Calculated properties

PBE+D3 gives the (11-20) hexagonal Cs3HBr2 surface (P-6m2, no. 187) (7.3 Å thick) an ionization potential of 3.1 eV.
PBE+D3(BJ) predicts that rhombohedral magnesium metagermanate (MgGeO3) (R32, no. 155) has a volume of 10 Å³ per atom. Measurements on MgGeO3 (C2/c) find a volume of 10.88 Å³/atom (293 K, diffraction).
PET-OMat-S (machine-learned potential) gives monoclinic magnesium antimonide (MgSb2) (P21/m, no. 11) a lowest optical phonon at the zone centre (negative if imaginary) of 44.99 cm⁻¹.
DFT-PBE gives neutral C in an interstitial position (C_i) in trigonal palladium nickel phosphide (PdNiP) (P31m, no. 157) (27-atom cell, μi = μi(pure element)) (remark: doubtful: it includes the strain energy of another functional's geometry) a defect formation energy of 4.7 eV.
DFT-PBE gives an As-on-Si substitution (As_Si) in rhombohedral silicon carbide (SiC) (R-3m, no. 166) (on 1 of 14 sublattice sites) a lattice constant a of 3.096 Å, a lattice constant c of 16.10 Å, a mean distance from the doped site to its 3 nearest neighbours of 1.995 Å and a change in volume per atom of 0.415 %.
RPBE predicts that the (10-10) anti-CdI2-type tantalum hemicarbide surface (13.4 Å thick) (remark: doubtful: it includes the strain energy of another functional's geometry) has a surface energy of 3.4 J/m².
revPBE gives the (001) surface of rock-salt PbSe (Fm-3m) (12.4 Å film) an ionization potential of 4.3 eV.
DFT-r2SCAN predicts that the (110) tetragonal Nb2Cr2CN surface (P4mm, no. 99) (6.4 Å thick) has a mean distance to the nearest neighbour of 2.036 Å, a distance between the film's outermost nuclei of 4.703 Å and a shortest distance between two atoms of 1.969 Å.
WC gives the (110) surface of YVO4 (I41/amd) (5.0 Å film) an ionization potential of 7.3 eV.
DFT-PBEsol gives the (110) tetragonal Rh-Pt compound RhPt surface (P4/mmm, no. 123) (7.7 Å thick) a density of states within about 0.2 eV of the Fermi level of 1.640 states/eV per atom.
SevenNet-0 (machine-learned potential) gives the (11-20) surface of MnB2 (P6/mmm) (4.5 Å film) (remark: not the ground state) a surface energy of 2.1 J/m².
DFT-PBEsol predicts that the (100) surface of TiNbO4 (Cmmm) (9.9 Å film) has a mean distance to the nearest neighbour of 1.917 Å, a distance between the film's outermost nuclei of 9.119 Å and a shortest distance between two atoms of 1.817 Å.
DFT-PBE predicts that a (11-20) slab of rhombohedral chromium manganese telluride (CrMnTe2) (R3m, no. 160) (4.4 Å thick) has a surface energy of 0.3 J/m².
DFT-PBE predicts that the (11-20) surface of wurtzite InAs (P63mc) (8.7 Å film) has a mean distance to the nearest neighbour of 2.645 Å, a distance between the film's outermost nuclei of 7.031 Å and a shortest distance between two atoms of 2.628 Å.
r2SCAN+D4 predicts that the (110) cubic Gd-Li compound GdLi surface (Pm-3m, no. 221) (5.2 Å thick) has a surface energy of 0.7 J/m².
DFT-PBEsol gives a (100) slab of tetragonal yttrium rhodium silicide (YRh2Si2) (I4/mmm, no. 139) (6.0 Å thick) a density of states within about 0.2 eV of the Fermi level of 0.579 states/eV per atom.
PET-MAD-S 1.6 (machine-learned potential) predicts that trigonal SnGe7Si4 (P3m1, no. 156) has a bulk modulus of 68 GPa.
DFT-PBEsol gives a neutral N vacancy (next to 6 Sc) in Sc3AlN4 (R-3m) (32-atom cell) (remark: doubtful) a theoretical widest gap near the Fermi level of 0.251 eV.
DFT-r2SCAN predicts that the (100) tetragonal Ca3H2I4 surface (I4/mmm, no. 139) (8.9 Å thick) has an electron affinity of 2.9 eV.
SevenNet-0 (machine-learned potential) gives orthorhombic lanthanum yttrium scandium oxide (LaYSc2O6) (Pmn21, no. 31) a transverse speed of sound in a polycrystal of 3.680 km/s and an elastic Debye temperature of 519.2 K.
r2SCAN+rVV10 predicts that the (110) B1 magnesium oxide surface (17.9 Å thick) has a theoretical smallest direct gap of 2.640 eV. Experiment gives bulk MgO (Fm-3m) a band gap of 7.8 eV (direct).
PET-OMat-S (machine-learned potential) gives the (10-10) hexagonal palladium silicide surface (5.6 Å thick) a surface energy of 1.4 J/m².
DFT (LDA) predicts that a (110) slab of orthorhombic iron cobalt boride (Fe3CoB2) (Fmm2, no. 42) (8.8 Å thick) has a work function of 4.8 eV.
DFT (LDA) predicts that the (001) surface of Li (Fm-3m) (10.8 Å film) (remark: doubtful: it includes the strain energy of another functional's geometry) has a surface energy of 0.6 J/m².